First-principles data

[DFT (r2SCAN)] Mg6Bi3As (space group Ia-3, No. 206): mean atomic volume = 29.2 Å3/atom
[DFT (r2SCAN)] Mo4B (space group P-4m2, No. 115): mean atomic volume = 13.5 Å3/atom
[r²SCAN+U] Cu3MnRh4O9 (space group P-6m2, No. 187): mean atomic volume = 11.5 Å3/atom
[DFT (r2SCAN)] Li6Ni2CuN3 (space group P-31m, No. 162): mean atomic volume = 10.6 Å3/atom
[r²SCAN+rVV10] CoInIrS4 (space group P21/m, No. 11): mean atomic volume = 20.2 Å3/atom
[DFT (r2SCAN)] PdHf2O5 (space group P1, No. 1): mean atomic volume = 12.1 Å3/atom
[DFT (r2SCAN)] Ag2MgO2 (space group P-1, No. 2): mean atomic volume = 14.4 Å3/atom
[r²SCAN+U] La2NiO5 (space group P21/c, No. 14): mean atomic volume = 12.4 Å3/atom
[DFT (r2SCAN)] Ga2RuO5 (space group Cmcm, No. 63): mean atomic volume = 11.4 Å3/atom
[DFT (r2SCAN)] C15 LaPt2: mean atomic volume = 19.9 Å3/atom; vs experimental value: volume = 19.43 Å³/atom (diffraction)
[DFT (r2SCAN)] Y3ScSi3 (space group Pnma, No. 62): mean atomic volume = 22.4 Å3/atom
[DFT (r2SCAN)] Y6Ni2Ag (space group Immm, No. 71): mean atomic volume = 24.9 Å3/atom
[DFT (r2SCAN)] ThMn2Al2 (space group I4/mmm): mean atomic volume = 19.9 Å3/atom
[r²SCAN+rVV10] AsTeF (space group P21): mean atomic volume = 23.0 Å3/atom
[DFT (r2SCAN)] AgTaS3 (space group Pnma, No. 62): mean atomic volume = 22.9 Å3/atom; vs experimental value: AgTaS3 (Cmc21): volume = 18.39 Å³/atom (diffraction)
[r²SCAN+rVV10] Hf(CO3)2 (space group P-3, No. 147): mean atomic volume = 11.6 Å3/atom
[DFT (r2SCAN)] AgTiNS (space group Pmn21): mean atomic volume = 15.1 Å3/atom
[DFT (r2SCAN)] Au4ZrO4 (space group C2): mean atomic volume = 15.3 Å3/atom
[r²SCAN+rVV10] Ge2S4F (space group C2/c, No. 15): mean atomic volume = 25.6 Å3/atom
[r²SCANh] Cr2TcO6 (space group P-31m): mean atomic volume = 9.7 Å3/atom
[r²SCAN+rVV10] Sr4PbTe5 (space group I4/m): mean atomic volume = 36.6 Å3/atom
[r²SCAN+rVV10] Rh2Si2Se (space group P21, No. 4): mean atomic volume = 15.7 Å3/atom
[r²SCAN+rVV10] CuBiSb2 (space group P3, No. 143): mean atomic volume = 27.2 Å3/atom
[r²SCAN+rVV10] VPt2Sb3 (space group R-3c, No. 167): mean atomic volume = 20.7 Å3/atom